First-principles data

Crystal; Space group; System; Theory; Average volume per atom [Å^3/atom]; measured
cinnabar-type HgSe; -; (0001) plane strained biaxially by -1%; SevenNet-l3i5+D3(BJ) (machine-learned potential); 25.9; unstrained HgSe (F-43m): volume 28.07 Å³/atom (diffraction)
Ti₃AlN; Pm3̄m; (001) plane strained biaxially by -0.75%; MACE-MPA-0 (machine-learned potential); 13.9; -